TiWNiCu [P4mm], substitutional iron impurity at the copper site (FeCu), site fraction 1/8
functional: r²SCAN
unit cell dimension a: 2.670 Å
cell length c: 7.540 Å
average nearest-neighbor distance at the 12-coordinate dopant site: 2.682 Å
volume change per atom: -0.223 %

chalcopyrite silver aluminum diselenide [I-42d], substitutional indium impurity at the aluminum site (InAl), site fraction 1/10
functional: r²SCAN
unit cell dimension a: 6.015 Å
cell length c: 11.02 Å
average nearest-neighbor distance at the 4-coordinate dopant site: 2.592 Å
volume change per atom: 1.284 %

Ta4AlC3 [P63/mmc], substitutional lanthanum impurity at the tantalum site (LaTa) (6-fold site), doped with 12.5% lanthanum
functional: r²SCAN
unit cell dimension a: 3.157 Å
cell length c: 25.12 Å
average nearest-neighbor distance at the 6-coordinate dopant site: 2.661 Å
volume change per atom: 6.181 %

CaAuAl [P4/nmm]
functional: r²SCAN
unit cell dimension a: 4.318 Å
cell length c: 7.109 Å

Zr4O [R-3]
functional: r²SCAN
unit cell dimension a: 5.653 Å
cell length c: 31.11 Å

Co3GaAl3 [R-3m]
functional: r²SCAN
unit cell dimension a: 7.960 Å
cell length c: 4.885 Å
crystal density: 6.086 g/cm3
mean nearest-neighbour distance: 2.438 Å
mean Al–neighbor distance (6 nearest neighbors): 2.439 Å

Pt3In2 [P63/mmc], substitutional cobalt impurity at the platinum site (CoPt), site fraction 1/24
functional: r²SCAN
unit cell dimension a: 5.607 Å
cell length c: 13.82 Å
average nearest-neighbor distance at the 11-coordinate dopant site: 2.811 Å
volume change per atom: -0.355 %

Hf3Au2CuAl3 [P31m]
functional: r²SCAN
unit cell dimension a: 6.736 Å
cell length c: 4.010 Å

ordered PbS0.5Te0.5 [P-1]
functional: r²SCAN
unit cell dimension a: 4.412 Å
unit-cell edge length b: 7.601 Å
cell length c: 7.705 Å

Co3Si [P63/mmc], Ti substituting for Co, 1 in 18
functional: r²SCAN
unit cell dimension a: 4.941 Å
cell length c: 3.940 Å
average nearest-neighbor distance at the 12-coordinate dopant site: 2.494 Å
volume change per atom: 2.456 %

Ta2WMoN4 [P2/m]
functional: r²SCAN
unit cell dimension a: 4.923 Å
unit-cell edge length b: 2.909 Å
cell length c: 5.794 Å

HgZn4SSe4 [R3m]
functional: r²SCAN
unit cell dimension a: 4.023 Å
cell length c: 49.88 Å

Ge4Sb4S5Te5 [P1], substitutional selenium impurity at the sulfur site (SeS) (site 4 of 5), site fraction 1/10
functional: rVV10
unit cell dimension a: 4.120 Å
unit-cell edge length b: 7.093 Å
cell length c: 17.74 Å
average nearest-neighbor distance at the 3-coordinate dopant site: 2.690 Å
volume change per atom: 0.503 %

rock-salt tin(II) selenide, substitutional lithium impurity at the tin site (LiSn), site fraction 1/16
functional: r²SCAN
unit cell dimension a: 5.976 Å
average nearest-neighbor distance at the 6-coordinate dopant site: 2.939 Å
volume change per atom: -1.181 %

iridium monoboride [P-6m2]
functional: r²SCAN
unit cell dimension a: 3.033 Å
cell length c: 2.700 Å
measured: a = 2.815, c = 2.823 Å (WC type)

In6P5As [P-4m2]
functional: r²SCAN
unit cell dimension a: 4.201 Å
cell length c: 17.82 Å

Sc3AsS2 [C2/m], substitutional germanium impurity at the arsenic site (GeAs), site fraction 1/5
functional: r²SCAN
unit cell dimension a: 6.502 Å
unit-cell edge length b: 11.24 Å
cell length c: 3.756 Å
average nearest-neighbor distance at the 6-coordinate dopant site: 2.642 Å
volume change per atom: 0.208 %

In6P2AsSb3 [Pmm2]
functional: r²SCAN
unit cell dimension a: 4.432 Å
unit-cell edge length b: 4.432 Å
cell length c: 18.76 Å

Cd7HgS6Te2 [P3m1]
functional: r²SCAN
unit cell dimension a: 4.283 Å
cell length c: 27.93 Å

rock-salt SrO [Fm-3m], Se substituting for O, 1 in 16
functional: r²SCAN
unit cell dimension a: 5.254 Å
average nearest-neighbor distance at the 6-coordinate dopant site: 2.830 Å
volume change per atom: 5.018 %

copper(II) aluminate spinel, substitutional tungsten impurity at the aluminum site (WAl), site fraction 1/16
functional: r²SCAN
unit cell dimension a: 8.139 Å
average nearest-neighbor distance at the 6-coordinate dopant site: 1.933 Å
volume change per atom: 2.474 %

PtAuGa2, (110)-oriented slab, thickness t ≈ 9 Å (ordered-cell indices)
functional: PBEsol
unit cell dimension a: 5.836 Å
unit-cell edge length b: 7.268 Å
mean nearest-neighbour distance: 2.492 Å
vertical distance between the top and bottom atoms: 7.643 Å

Ti2In3 [P4/m], V substituting for Ti, 1 in 12
functional: r²SCAN
unit cell dimension a: 6.766 Å
cell length c: 4.311 Å
average nearest-neighbor distance at the 12-coordinate dopant site: 3.023 Å
volume change per atom: -0.006 %

Zr2N2O [I4/mmm]
functional: r²SCAN
unit cell dimension a: 4.013 Å
cell length c: 11.05 Å

Be2CuGaS4 [I-42m]
functional: PBEsol
unit cell dimension a: 5.046 Å
cell length c: 10.14 Å
crystal density: 3.593 g/cm3
mean nearest-neighbour distance: 2.157 Å
mean Be–neighbor distance (4 nearest neighbors): 2.123 Å

BaSiP2O8 [C2/m]
functional: HSE06
unit cell dimension a: 7.967 Å
unit-cell edge length b: 4.961 Å
cell length c: 7.674 Å

orthorhombic calcium titanium oxide
functional: r²SCAN
unit cell dimension a: 5.451 Å
unit-cell edge length b: 7.624 Å
cell length c: 5.362 Å
measured: a = 3.81 Å (perovskite, idealised cubic cell, true symmetry lower, on the paper's own axes)

Sc4TiIr5 [P4/mmm], substitutional zirconium impurity at the titanium site (ZrTi), site fraction 1/4
functional: PBEsol
unit cell dimension a: 3.097 Å
cell length c: 16.75 Å
average nearest-neighbor distance at the 8-coordinate dopant site: 2.734 Å
volume change per atom: 0.906 %

Cs2NiBrCl5 [I4mm]
functional: r²SCAN
unit cell dimension a: 7.366 Å
cell length c: 10.02 Å

Au3F8 [P21/c]
functional: r2SCAN+D3(BJ)
remark: doubtful: two programs disagree under rVV10
unit cell dimension a: 5.166 Å
cell length c: 7.694 Å
measured: a = 5.203 Å (synchrotron powder XRD, on the paper's own axes)

Sr2Ni2As2N [P-1]
functional: r²SCAN
unit cell dimension a: 3.969 Å
unit-cell edge length b: 6.130 Å
cell length c: 6.306 Å
crystal density: 5.737 g/cm3
mean nearest-neighbour distance: 2.206 Å
mean As–neighbor distance (3 nearest neighbors): 2.366 Å

RhNi4Al5 [P4/mmm]
functional: r²SCAN
unit cell dimension a: 2.892 Å
cell length c: 14.42 Å
crystal density: 6.505 g/cm3
mean nearest-neighbour distance: 2.494 Å
minimum nearest-neighbour distance: 2.484 Å